We ran vdW-DF-cx on GePbO2 (P4mm) and found that its mean electron effective mass is 0.24 m_e.
When cubic Ni6Ho6P17 (I-43m, cubic) is calculated with PBE, the formation energy is -0.83 eV/atom.
When orthorhombic AlInZnO4 (Imma, orthorhombic) (under uniaxial strain of -3% in the [010] direction) is calculated with PBEsol, the volume is 10.9 Å³/atom.
When tetragonal AlIn6P7 (I-4m2, tetragonal) (under biaxial strain of +3% in the (001) plane) is calculated with LDA, the mean electron effective mass is 0.07 m_e.
We ran PBE on tetragonal Sn2Cu2La (P4/nmm, tetragonal) (under uniaxial strain of +1.5% in the [001] direction) and found that its volume is 22.0 Å³/atom. Experiment gives unstrained Sn2Cu2La (P4/nmm) a volume of 20.94 Å³/atom (diffraction).
We ran HSE06@PBE on cubic AlLu4LiSe8 (F-43m, cubic) (under biaxial strain of +2.4% in the (110) plane) and found that its calculated band gap is 1.32 eV.
We ran PBEsol on hexagonal SiC (silicon carbide) (P-6m2, hexagonal) and found that its density of states within about 0.2 eV of the Fermi level is 0.284 states/eV per atom, its mean Fermi velocity is 10.83 10⁵ m/s and its energy relative to the P3m1 structure is 700.2 meV/atom.
We ran PBEsol on a freestanding sheet of PtSTe and found that its mean distance to the nearest neighbour is 2.525 Å.
We ran PET-MAD-S 1.6 (machine-learned potential) on monoclinic CrVH (Cm, monoclinic) (under biaxial strain of +1.5% in the (001) plane) and found that its volume is 9.0 Å³/atom.
We ran PBE on Ba2TiSnO6 (P4/mmm) and found that its lattice constant a is 5.792 Å, its lattice constant c is 4.115 Å, its density is 6.462 g/cm³ and its mean distance to the nearest neighbour is 2.194 Å.
We ran r2SCAN on a freestanding sheet of SnHf2S3Se3 (isotropic in-plane strain of +1.5%) and found that its mean electron effective mass is 0.41 m_e.
We ran PBEsol on monoclinic Ga2AlScN4 (Pm, monoclinic) (+1.8% shear deformation between [001] and [100]) (remark: doubtful) and found that its hole mass (harmonic mean over directions) is 1.380 m_e.
When a sheet of TiPBr (-3% uniaxial strain in its plane, at right angles to a shortest lattice vector) is calculated with PBEsol, the transverse strain in the plane is 0.327 %.
We ran r2SCAN on Al (aluminum) (at a pressure of 8 GPa) and found that its volume is 14.8 Å³/atom. Experiment gives Al (Fm-3m) at ambient pressure a volume of 16.60 Å³/atom (diffraction).
We ran PBE on Ba5Ni5Sb (P-6m2) and found that its volume is 27.6 Å³/atom.
When AlCu (R-3m) is calculated with PBE, the volume is 13.8 Å³/atom. In experiments on AlCu (C2/m), the volume is 14.03 Å³/atom (diffraction).
When hexagonal MoSSe (P6_3mc, hexagonal) (+1.6% strain along [1-100], no Poisson relaxation) is calculated with GFN1-xTB (tight binding) (remark: doubtful: it relaxed to a cell whose proportions differ from the given one's by over 8%), the calculated band gap is 0.98 eV. Experimentally, MoSSe (Janus 1H monolayer, P3m1) has an optical gap of 1.75 eV (monolayer, 77 K, photoluminescence).
We ran PBEsol on monoclinic Sc2AgNaS4 (C2/m, monoclinic) (at a pressure of 1 GPa) and found that its calculated smallest direct gap is 1.400 eV.
We ran rev-vdW-DF2 on monoclinic PdPtS4 (P2/m, monoclinic) and found that its mean distance from the S site to its 3 nearest neighbours is 2.407 Å.
We ran LDA on cubic ordered Sc0.25Al0.75N (Pm-3m, cubic) (under uniaxial strain of +3% in the [110] direction) and found that its lowest optical phonon at the zone centre (negative if imaginary) is 219.1 cm⁻¹.
When monoclinic ZrSc2BaO6 (P2_1/c, monoclinic) is calculated with PBE (remark: doubtful: it includes the strain energy of another functional's geometry), the formation energy is -3.20 eV/atom.
We ran PBE0@PBE on orthorhombic SnRb2O2 (P2_12_12_1, orthorhombic) (-1.5% biaxial strain in (001), no Poisson relaxation) and found that its calculated band gap is 3.84 eV.
When Si2CN4 (Aea2) (+1.2% biaxial strain in the (001) plane) is calculated with WC, the calculated band gap is 4.18 eV.
We ran r2SCAN on AuSn2Sb2 (C222) (-2.25% uniaxial strain along [100]) and found that its longest distance from Sb to its first shell of neighbours is 3.101 Å.
When InB2AlP4 (Amm2) (+2% uniaxial strain along [001]) is calculated with PET-MAD-S 1.6+D3(BJ) (machine-learned potential), the lowest optical phonon at the zone centre (negative if imaginary) is 68.37 cm⁻¹.
When β-Si3N4 (P63/m) (+0.75% shear strain between [11-20] and [1-100]) is calculated with PBE+D3, the hole mass (harmonic mean over directions) is 1.006 m_e, the energy relative to the unstrained cell is 0.205 meV/atom and the shear stress is 0.788 GPa.
When monoclinic Mg2GeSiN4 (Pc, monoclinic) (+1.5% strain along [001], no Poisson relaxation) is calculated with PBE, the energy relative to the unstrained cell is 2.141 meV/atom and the uniaxial stress, positive in tension is 4.151 GPa.
When hexagonal PbTaS2 (P6_3/mmc, hexagonal) is calculated with r2SCAN+rVV10 (remark: doubtful), the density of states within about 0.2 eV of the Fermi level is 0.356 states/eV per atom.
When trigonal Zn6HgPbS8 (P3m1, trigonal) is calculated with PBEsol, the volume is 21.3 Å³/atom.
When monoclinic SnSi11 (Cm, monoclinic) is calculated with PET-MAD-S 1.6 (machine-learned potential), the volume is 21.2 Å³/atom.
When NaLiGa2Te4 (I-42m) is calculated with PET-MAD-S 1.6 (machine-learned potential), the energy relative to the I-4 order is 34.44 meV/atom.
We ran PBE on rhombohedral NbBiAg2O6 (R-3, rhombohedral) and found that its density is 7.743 g/cm³, its mean distance to the nearest neighbour is 2.084 Å and its lattice constant a is 5.660 Å.